Calculated properties

| Compound | Symmetry | System | Method | Remark | Result | lab value |
|---|---|---|---|---|---|---|
| B2 RhIn | - | - | PBEsol+SOC | - | density of states within about 0.2 eV of the Fermi energy 0.625 states/eV per atom; Fermi-surface average of vF 3.749 10⁵ m/s | - |
| Ta4InC2As | P-6m2 | - | AM05 | doubtful: it includes the strain energy of another functional's geometry | formation energy -0.55 eV per atom | - |
| GeBiSbTe4 | - | sheet, +2.4% biaxial strain in its plane | DFT (PBEsol) | doubtful: the gap is so narrow that the bands may be crossed or inverted | calculated minimum direct band gap 0.440 eV | - |
| FeC4O4 | Ibam | -1% uniaxial strain parallel to [100] | r2SCAN+rVV10 | doubtful | CBM effective mass 7.09 m₀ | - |
| Hf4CoSe8 | C2/m | - | AM05 | - | net magnetic moment μ 0.13 μ_B/atom | - |
| Ta3Ni | Pm-3n | - | vdW-DF-cx | without LO-TO splitting | highest-frequency Γ mode without LO–TO splitting 273 cm-1 | - |
| PtSeS | P2/m | P2/m chemical order, 58% hetero-pairs | rev-vdW-DF2 | - | average volume per atom 20.4 Å³ per atom | - |
| Pb4SnSTe4 | I4mm | - | PET-OMat-S (machine-learned potential) | - | formation energy -0.39 eV per atom | - |
| CsSnBiBr6 | P-31m | - | PET-OMAD-S+D3(BJ) (machine-learned potential) | - | average volume per atom 36.2 Å³ per atom | - |
| ordered Cd0.25Zn0.75O | P-4m2 | under biaxial strain of -2.25% in the (001) plane, other dimensions fixed | HSE06 hybrid DFT | - | mean nearest-neighbour distance 1.986 Å; smallest first-neighbour distance of oxygen 1.961 Å; distance from O to its farthest first-shell neighbor 2.159 Å | - |
| UPTe | I4/mmm | - | PBEsol+SOC | doubtful | density of states within about 0.2 eV of the Fermi energy 1.808 states/eV per atom; maximum atom-resolved spin moment 0.985 μB; highest atom-resolved orbital moment mL in absolute value 1.491 μB | ordered moment 1.44 μB (for U, 4.2 K, neutron powder diffraction) |
| Ta2PtNiCu2Al2 | P-4m2 | - | HSE06 hybrid DFT | - | formation energy -0.39 eV per atom | - |